Simulation summary

When LuCaNaH6 (P-6, hexagonal) (2.5 GPa) is calculated with Hartree-Fock, the volume is 11.5 Å³/atom. When wurtzite BeO ((10-10)-plane biaxial strain: -2%) is calculated with Tersoff (force field), the volume is 7.2 Å³/atom. In experiments on unstrained BeO (P63mc), the volume is 6.90 Å³/atom (diffraction). We ran TM on Tl3Pd2 (P-3m1, trigonal) ((10-10)-plane biaxial strain: -2.4%) and found that its volume is 21.2 Å³/atom. We ran r²SCAN+D3(BJ) on Cu2NaPSe4 (I-42m, tetragonal) and found that its volume is 21.9 Å³/atom. When TaTl2SI5 (I4mm, tetragonal) is calculated with HSE06 hybrid DFT, the volume is 41.2 Å³/atom. We ran r²SCAN+rVV10 on Cd2Pb3S2Se3 (R3m, rhombohedral) and found that its volume is 25.2 Å³/atom. We ran Stillinger-Weber (force field) on Cd3STe2 (Imm2, orthorhombic) ((001)-plane biaxial strain: -3%) and found that its volume is 29.7 Å³/atom. When In5AgY (P4/mmm, tetragonal) is calculated with HSE06 hybrid DFT, the volume is 24.7 Å³/atom. We ran r2SCAN meta-GGA on PbSn3Co2 (Fmm2, orthorhombic) (8 GPa) and found that its volume is 17.5 Å³/atom. We ran rMS-RPBEl on In3Ti (I4/mmm, tetragonal) and found that its volume is 21.2 Å³/atom. When AlCo3Ti2 (Cmmm, orthorhombic) is calculated with GGA-PBEsol, the volume is 12.3 Å³/atom. We ran r2SCAN meta-GGA on NiB (I41/amd, tetragonal) and found that its volume is 7.9 Å³/atom. Experimentally, NiB (Cmcm) has a volume of 8.02 Å³/atom (diffraction). When CuAuZrHf (Cmm2, orthorhombic) is calculated with GGA-PBEsol (remark: doubtful: it relaxed to a cell whose proportions differ from the given one's by over 8%), the volume is 17.9 Å³/atom. When Al4P3N (P-43m, cubic) is calculated with GFN1-xTB (tight binding), the volume is 19.2 Å³/atom. When VFeInBr6 (P312, trigonal) is calculated with SevenNet-l3i5 (machine-learned potential) (remark: not the ground state), the volume is 30.6 Å³/atom. We ran r2SCAN meta-GGA on TiTa2C2 (Immm) and found that its volume is 12.7 Å³/atom. We ran r2SCAN meta-GGA on cubic ReO3 (Pm-3m, cubic) and found that its volume is 13.1 Å³/atom. Experimentally, it has a volume of 13.02 Å³/atom (diffraction). We ran MACE-MPA-0 (machine-learned potential) on In2Rh (Cmc21, orthorhombic) ([001] axis strained uniaxially by -3%) and found that its volume is 22.8 Å³/atom. We ran GGA-PBEsol on ZnBaO2 (R-3m, rhombohedral) and found that its volume is 21.7 Å³/atom. When ZnBaO2 (P3121) is measured, the volume is 16.84 Å³/atom (diffraction). We ran N12 on Hf2ZrTiO8 (Cmmm) and found that its volume is 11.8 Å³/atom. When V2Sn (I4/mmm) (at 9 GPa) is calculated with r2SCAN meta-GGA, the volume is 14.9 Å³/atom. When PtPd2Li (P4/mmm) is calculated with HSEsol, the volume is 13.8 Å³/atom. We ran SG4 on AlAgSiS4 (I-4, tetragonal) and found that its volume is 20.4 Å³/atom. When AuF2 (Cmce, orthorhombic) is calculated with rVV10, the volume is 15.7 Å³/atom.